First-principles data

With vdW-DF-cx, we obtain for a (1 1 0) slab of monoclinic AgPS₃ in C2/m, #12 (d_slab = 22.6 Å) an electron affinity of 4.11 eV.
With DFT-PBEsol, we obtain for a neutral Se monovacancy (next to 1 Ga and 2 In) in a sheet of InGaSe₂ (simulation box of 48 atoms) (remark: doubtful) an electron affinity of 3.81 eV.
With PBE+D3(BJ), we obtain for an isolated sheet of trigonal Ga₂SeS in P3̄m1, #164 (N = 4 layers) an electron affinity of 3.87 eV.
With DFT-PBE, we obtain for a (1 0 0) slab of orthorhombic Zn₃O₂S in Imm2, #44 (d_slab = 5.2 Å) an electron affinity of 4.12 eV.
Calculations on a (1 0 0) slab of monoclinic ZnSiO₃ (zinc metasilicate) in C2/m, #12 (d_slab = 11.8 Å) with DFT (LDA) yield an electron affinity of 5.36 eV.
With PBE+rVV10L, we obtain for a (101̄0) slab of wurtzite zinc oxide (d_slab = 11.2 Å) an electron affinity of 4.93 eV. Experimentally, it has an electron affinity of 4.6 eV ((10-10) face).
With PBE0@PBE, we obtain for a (112̄0) slab of trigonal GaAlSb₂ in P3m1, #156 (d_slab = 6.6 Å) an electron affinity of 4.05 eV.
With revTPSS, we obtain for a (101̄0) slab of wurtzite aluminum nitride in P6₃mc, #186 (d_slab = 10.8 Å) an electron affinity of 2.81 eV. As measured, AlN (wurtzite, P63mc) has an electron affinity of 1.9 eV (298 K).
Calculations on a (110) film of PbSnTe2 (about 10 Å thick ({100} on the underlying cubic axes)) with r2SCAN+rVV10 yield an electron affinity of 3.77 eV.
With DFT-PBE, we obtain for a (0 1 0) slab of monoclinic LaCu₂InO₄ in C2/m, #12 (d_slab = 9.1 Å) an electron affinity of 2.78 eV.
With DFT-PBE, we obtain for the (11-20) surface of GaAlAsSb in R3m (4.1 Å film) an electron affinity of 3.67 eV.
With DFT-PBEsol, we obtain for the (110) surface of PbSn4Se5 in I4/mmm (9.0 Å film) an electron affinity of 3.90 eV.